Compound & Symmetry & System & observed & Theory & Computed band gap Eg [eV] \\
\hline
monoclinic InAl2Sb3 & C2 & (100) facet, 20.0 Å slab & - & PBEsol+D3 & 0.75 \\
2H-Au & - & (11-20) facet, 4.3 Å slab & bulk Au (Fm-3m): band gap 0 eV (a metal, no gap) & HSE06 & 0.00 \\
monoclinic La8P8Se7S & Pm & - & - & optB88-vdW & 0.46 \\
orthorhombic ZrCoSi & Pnma & (001) facet, 14.1 Å slab & - & r2SCAN & 0.00 \\